| Compound | Symmetry | Case | Functional | Remark | Result | experiment |
|---|---|---|---|---|---|---|
| rhombohedral Sb₂S₂Se | R3m, rhombohedral | - | MACE-MPA-0+D3(BJ) (machine-learned potential) | - | Voigt–Reuss–Hill shear modulus 17.84 GPa; Young's modulus E in the Hill approximation 46.72 GPa; elastic stiffness coefficient c11 76.59 GPa; elastic stiffness coefficient c12 28.31 GPa; elastic stiffness coefficient c13 32.02 GPa; elastic stiffness coefficient c33 43.51 GPa | - |
| tetragonal NaMgAsO₄ | I-4, tetragonal | at 5 GPa | r²SCAN | - | mean atomic volume 14 Å³ per atom | - |
| Ag5PdSn2 | I4/mmm | - | GGA-PBEsol | - | formation energy per atom -0.1 eV/atom | - |
| orthorhombic AgCu₂Bi | Pmmn, orthorhombic | on the lattice of InCu2Bi | HSE | - | calculated Eg 0.0 eV | - |
| tetragonal LaAu₂Ge₂ | I4/mmm, tetragonal | - | MS0 | - | formation energy per atom -0.8 eV/atom | - |
| tetragonal Na₂RuO₂Cl₄ | I4/mmm, tetragonal | - | MACE-MPA-0 (machine-learned potential) | - | mean atomic volume 21 Å³ per atom | - |
| AlB3N4 | P-43m | at 16 GPa | PET-OMat-S (machine-learned potential) | - | directionally averaged lattice thermal conductivity κL at 300 K 164.3 W/(m K); average κL at 300 K (isotopically pure) 174.0 W/(m K) | - |
| NiB | Cmcm | +1.5% shear strain between [010] and [100] | HSE | - | calculated Eg 0.0 eV | unstrained NiB (Cmcm): band gap = 0 eV (metallic, no gap) |
| scheelite-type calcium molybdate | - | - | DD-r²SCANH | - | calculated min. direct gap 6.091 eV | band gap = 4.5 eV (tetragonal scheelite, single crystal, optical absorption) |
| tetragonal CdHgC₄N₄Se₄ | I-4, tetragonal | - | r²SCAN | - | cell parameter a 11.78 angstrom; crystal density 3.786 g/cm3; mean NN distance 1.527 angstrom; average Se nearest-neighbor distance 1.796 angstrom | a = 11.649, c = 4.513 Å (291 K, diffraction) |
| rhombohedral InGa₅Al₂P₈ | R3m, rhombohedral | - | GGA-PBEsol | - | frequency of the lowest Γ-point optical mode (negative values denote imaginary frequencies) 36.04 1/cm | - |
| Fr3AtI2Br3Cl3 | Cm | - | GGA-PBEsol | - | formation energy per atom -1.2 eV/atom | - |
| orthorhombic Na₂ZnSiS₂Se₂ | Fmm2, orthorhombic | - | WC | - | mean atomic volume 24 Å³ per atom | - |
| monoclinic InCuSnS₃ | P2₁/m, monoclinic | - | SevenNet-l3i5 (machine-learned potential) | - | frequency of the lowest Γ-point optical mode (negative values denote imaginary frequencies) 28.60 1/cm | - |
| trigonal Mg₂Zn₄Se₅Te | P3, trigonal | - | r²SCAN+SOC | - | conduction-band effective mass 0.15 m₀ | - |
| tetragonal Ba₂SrSc | P4mm, tetragonal | - | HSE | - | N(E) within ~0.2 eV of EF 1.157 states/eV per atom; average Fermi velocity 2.007 10⁵ m/s | - |
| tetragonal MgRhCu₂ | I-4m2, tetragonal | on the lattice of MgAgCu2 | rSCAN | - | N(E) within ~0.2 eV of EF 0.542 states/eV per atom; average Fermi velocity 4.643 10⁵ m/s | - |
| Ba6Cu2AuBi3 | Immm | - | PET-MAD-S 1.6 (machine-learned potential) | - | bulk modulus 28 GPa | - |
| rhombohedral Lu₂RuNi₃ | R-3m, rhombohedral | -2.4% biaxial strain in the (10-10) plane | TM | - | N(E) within ~0.2 eV of EF 0.941 states/eV per atom | - |
| monoclinic Ca₂AlF₈ | C2/m, monoclinic | - | SevenNet-0 (machine-learned potential) | - | frequency of the lowest Γ-point optical mode (negative values denote imaginary frequencies) 71.88 1/cm | - |
| hexagonal Mo₃AsP₂ | P-62c, hexagonal | - | SCAN+rVV10 | - | N(E) within ~0.4 eV of EF 0.387 states/eV per atom; E_mix (ref. MoP and MoAs, both P-6m2) 16.89 meV atom⁻¹ | - |
| trigonal LaAgCdP₂ | P3m1, trigonal | - | TASK | - | calculated min. direct gap 1.736 eV | - |
| orthorhombic Ta₂MnVPt₄ | Cmmm, orthorhombic | - | GGA-PBEsol | - | mean atomic volume 15 Å³ per atom | - |
| PdAl2 | P-62m | - | MEAM (force field) | - | frequency of the lowest Γ-point optical mode (negative values denote imaginary frequencies) 60.12 1/cm | - |
| tetragonal YRu₂GeSi | I4mm, tetragonal | +1% biaxial strain in the (001) plane | r²SCAN | - | cell parameter a 4.240 angstrom; lattice parameter c 9.604 angstrom; crystal density 7.536 g/cm3; mean NN distance 2.537 angstrom; minimum distance from Si to its nearest neighbors 2.359 angstrom; longest Si–neighbour distance in the first coordination sphere 2.557 angstrom | - |
| monoclinic BaSr₃Mg₂AsP₃ | Cm, monoclinic | - | r²SCAN | - | crystal density 3.602 g/cm3; mean NN distance 2.807 angstrom; cell parameter a 16.39 angstrom; lattice constant b 4.374 angstrom; lattice parameter c 7.931 angstrom; interaxial angle β in the conventional cell 90.50 deg | - |
| hexagonal potassium dichloroiodate | P6₃/mmc, hexagonal | - | HSE | - | cell parameter a 5.043 angstrom; lattice parameter c 15.58 angstrom; crystal density 2.293 g/cm3; mean NN distance 2.717 angstrom | - |
| tetragonal Mg₃Ir₂Ag | P4/mmm, tetragonal | - | BEEF-vdW | - | N(E) within ~0.2 eV of EF 0.329 states/eV per atom | - |
| rhombohedral In₂Ga₂AlSb₅ | R3m, rhombohedral | - | HSE | - | calculated min. direct gap 0.309 eV | - |
| AlTlBi2 | I-42d | - | SevenNet-0 (machine-learned potential) | without LO-TO splitting | highest Γ-point phonon frequency 233 1/cm | - |
| hexagonal Ni₂SnSb | P-6m2, hexagonal | - | HSE | - | formation energy per atom -0.3 eV/atom | - |
| monoclinic Ag₂PbBr₄ | C2/m, monoclinic | - | r²SCAN | doubtful: it relaxed to a cell whose proportions differ from the given one's by over 8% | S-wave velocity of the polycrystalline material 1.006 km/s; elastic-constant Debye temperature TD 107.0 K | - |